Computed values

* FeTe in No. 225: r²SCAN+SOC (remark: not the ground state) calculated band gap 0.0 eV
* ZnSiN$_2$ in No. 160: ωB97X calculated band gap 7.3 eV
* TiNBr in No. 166: rVV10 calculated band gap 0.5 eV
* AlNiCu in No. 99: BEEF-vdW calculated band gap 0.0 eV
* BaLaPt$_4$ in No. 216: HSE03 calculated band gap 0.0 eV
* ordered Mg$_{0.75}$Hg$_{0.25}$Se in No. 215, +0.8% (111) biaxial strain: r²SCAN0 calculated band gap 3.1 eV
* CaLaNO in No. 160, with the lattice vectors of SrLaNO: r²SCAN calculated band gap 2.3 eV
* RbAuC2 in P4/mmm, -1.5% uniaxial strain along [001]: WC calculated band gap 1.9 eV
* TiMo7 in P4/mmm, -3% biaxial strain in the (001) plane, other dimensions held: r²SCAN calculated band gap 0.0 eV
* MnAlF$_5$ in No. 71: HSE calculated band gap 5.8 eV
* rock-salt YN, +0.5% (001) biaxial strain: HSE calculated band gap 1.1 eV; vs measured: unstrained YN (Fm-3m): band gap 1.5 eV
* Zr4AgIn in P2/m: HSE calculated band gap 0.0 eV
* β-Ge$_3$N$_4$, at a pressure of 15 GPa: r²SCANh calculated band gap 4.3 eV
* Mg$_4$ZnSSe$_4$ in No. 160: HSE calculated band gap 3.1 eV
* Ba$_2$LaZrO$_6$ in No. 12: r²SCAN+SOC calculated band gap 0.0 eV
* MgAg2SiSe4 in I-42m: HSE calculated band gap 1.8 eV
* SnSb$_4$Se$_7$ in No. 164: HSE calculated band gap 0.3 eV
* Bi$_2$Se$_3$ in No. 11, -1.5% (100) biaxial strain: GGA-PBEsol calculated band gap 0.8 eV; vs measured: unstrained Bi2Se3 (rhombohedral tetradymite, R-3m): band gap 0.22 eV (10 K, luminescence)
* Cu2GeS2Te in Imm2, +2% uniaxial strain along [010], other dimensions held: HSE calculated band gap 1.1 eV
* MgSiPAs in I212121: GW (G₀W₀@r²SCAN) calculated band gap 2.0 eV
* PbTa$_2$O$_6$ in No. 123, +1.5% [001] uniaxial strain: r²SCAN0 calculated band gap 4.2 eV
* Hf$_2$Pt$_2$Se$_7$Te in No. 156, at a pressure of 8 GPa: MS2 calculated band gap 0.0 eV
* In$_3$GaP$_3$As in No. 6, -2.25% (001) biaxial strain: r²SCAN50 calculated band gap 3.6 eV
* NaZnAs in No. 187: MN12-SX calculated band gap 0.9 eV
* Ge$_2$AlTaO$_6$ in No. 25: MS-PBEl calculated band gap 2.0 eV
* Mn$_3$Ru in No. 221: GGA-PBEsol (remark: doubtful) calculated band gap 0.0 eV
* Cs$_2$SrCdCl$_6$ in No. 225, +0.8% (110) biaxial strain: r²SCAN+D4 calculated band gap 4.9 eV
* PdNiInSn in F-43m: HSE calculated band gap 0.0 eV
* Al$_2$Se$_2$Te in No. 109, at a pressure of 8 GPa: HSE calculated band gap 2.7 eV
* Mn$_5$Co in No. 189: DFT-LDA calculated band gap 0.0 eV
* ordered Hg$_{0.75}$Zn$_{0.25}$Te in No. 160: r²SCAN calculated band gap 0.0 eV
* AlVO$_4$ in No. 216: r²SCANh calculated band gap 4.7 eV